* ZnTe in P6422, +1.2% biaxial strain in the (11-20) plane: hybrid DFT (HSE06) volume 26.5 Å³ per atom [experiment: unstrained ZnTe (F-43m): volume 28.22 Å³/atom (diffraction)]